compound, symmetry, case, functional, remark, result, expt.
MgBe2Se3, "Cc, no. 9", -, "r2SCAN+U, scaled to measurement", -, r²SCAN+U emission energy E_em of Mn²⁺ 2.15 eV, -
Cs6MgO4, P63mc, (10-10) surface, r2SCAN+rVV10, -, surface formation energy 0.16 J/m^2, -
LiTa2N3, "P6_3/mcm, no. 193", -, r2SCAN meta-GGA, -, heat of formation -1.35 eV/atom, -
Y3GaO6, R-3, -, HSE06 hybrid DFT, -, "calculated smallest direct band-gap energy E_g,dir 6.16 eV", "Y3GaO6 (Cmc21): band gap 5.49 eV (powder, UV-visible absorption)"
K2Fe4O7, "P-31m, no. 162", -, r2SCAN+U, -, ΔG_OH* 0.73 eV; overpotential for water oxidation to O₂ 0.98 V; ΔG(OH* → O*) 2.21 eV; absolute deviation of ΔG_O − ΔG_OH from 1.6 eV 0.61 eV, -
Hf3Ni5, "Cmcm, no. 63", -, r2SCAN meta-GGA, -, bulk modulus K 177 GPa, -
MgFeIr, Imma, -, r2SCAN meta-GGA, -, bulk modulus K 148 GPa, -
NbW5, "Cmmm, no. 65", -, r2SCAN meta-GGA, -, theoretical density 17.31 g/cm³; formation energy with respect to competing phases 9 meV per atom; cohesive energy E_c 7.75 eV/atom; total density of states (TDOS) at E_F 0.35 per eV per atom, -
MnTeO3 (manganese(II) tellurite), "Pnma, no. 62", -, r2SCAN+U, -, average volume per atom 13.1 A^3/atom, -
LaNi2Al5, Immm, (103) surface, r2SCAN meta-GGA, -, r²SCAN adsorption energy of F -2.113 eV, -
Ru15GeB24, P3m1, -, r2SCAN meta-GGA, -, net magnetization 0.00 μ_B/atom, -
Sc31TiAg32, "Im-3m, no. 229", -, r2SCAN meta-GGA, the magnetic order is undecided, net magnetization 0.04 μ_B/atom, -